Computed values

DFT-r2SCAN predicts that Sr2SnTiO6 in Fm-3m has a V/N of 13 A^3/atom.
PET-MAD-S 1.6 (machine-learned potential) gives WO3 in P-421m a V/N of 14 A^3/atom. Measurements on WO3 (P21/c) find a volume of 13.24 Å³/atom (diffraction).
PET-OMat-S (machine-learned potential) gives Ta2HfC3 in I4/mmm a V/N of 12 A^3/atom.
SevenNet-0 (machine-learned potential) predicts that K2AgCrF6 in Fm-3m has a V/N of 17 A^3/atom.
optB86b-vdW gives CdCuO2 in R3m (under uniaxial strain of -0.5% in the [0001] direction) (remark: doubtful) a V/N of 14 A^3/atom.
EAM (force field) predicts that Fe2CoNi in P4/mmm has a V/N of 11 A^3/atom.
GFN1-xTB (tight binding) predicts that InGaP2 in P-4m2 has a V/N of 24 A^3/atom.
revPBE predicts that rutile HfO2 has a V/N of 13 A^3/atom. In the lab, HfO2 (P21/c) shows a volume of 11.53 Å³/atom (diffraction).
EAM (force field) gives TiMo7 in P2/m a V/N of 16 A^3/atom.
DFT-PBE gives Fe2GaN3 in Imm2 a V/N of 10 A^3/atom.
DFT-PBEsol gives Na5LiSe6 in P-62m (under 6 GPa pressure) a V/N of 21 A^3/atom.
DFT-r2SCAN predicts that Au4NF in P-43m (under 2.5 GPa pressure) has a V/N of 18 A^3/atom.
DFT-PBE predicts that FeCoCuPb in F-43m has a V/N of 15 A^3/atom.
PET-OMAD-S (machine-learned potential) gives W4MoN5 in P-6m2 a V/N of 10 A^3/atom.
PBE+D3(BJ) predicts that Mg3As2O8 in P21/c has a V/N of 14 A^3/atom.
optB88-vdW predicts that Ag3Sn in Pm-3m has a V/N of 20 A^3/atom. In experiments on Ag3Sn (Pmmn), the volume is 18.49 Å³/atom (diffraction).
DFT-PBEsol gives Ni4GeSi in P-6m2 a V/N of 11 A^3/atom.
GFN1-xTB (tight binding) gives SiGe in P3m1 a V/N of 23 A^3/atom.
DFT-PBE predicts that Th2S3-type Ti2O3 in Pnma ((001) biaxial strain, ε = +2%) has a V/N of 9 A^3/atom. When unstrained Ti2O3 (R-3c) is measured, the volume is 10.53 Å³/atom (diffraction).
PET-OMat-S (machine-learned potential) gives CdZn5Sb4 in P-42m a V/N of 27 A^3/atom.
DFT-PBEsol gives PtAu in Pm-3m a V/N of 16 A^3/atom.
DFT-r2SCAN predicts that PtNi2Al3 in Fmm2 (under uniaxial strain of +1.2% in the [100] direction) has a V/N of 13 A^3/atom.
PET-OMAD-S (machine-learned potential) predicts that LaPdGa6 in P4/mmm has a V/N of 19 A^3/atom.
DFT-PBEsol gives WMo7Ir5Pt3 in Pm a V/N of 15 A^3/atom.